Calculated properties

Sr2Sn2AsP (Pm) by MACE-MPA-0 (machine-learned potential) => highest Γ-point phonon frequency of the simulation cell 177.6 cm⁻¹, E_mix (ref. SrSnAs and SrSnP, both Cmcm) 23.74 meV/atom
NbIr₃ intermetallic (Pm3̄m) by DFT-PBEsol => density of states N(E) averaged over approximately EF ± 0.2 eV 0.391 states/eV per atom, mean magnitude of the group velocity on the Fermi surface 6.101 10⁵ m/s, direction-averaged Drude plasma frequency 5.548 eV, orientationally averaged ρλ figure of merit 12.18 10⁻¹⁶ Ω m²
Ga2Al3As5 (Cm), at 1 GPa by HISS+SOC => calculated bandgap energy 2.2 eV
TaNO (I41md), -4.5% biaxial strain in the (001) plane, other dimensions held by LC-ωPBE => calculated minimum direct band gap 8.486 eV, E_strained − E_unstrained 121.0 meV/atom, mean biaxial stress (tension positive) -35.73 GPa; vs measured: unstrained TaNO (C2/m): smallest direct gap = 2.59 eV (powder, optical)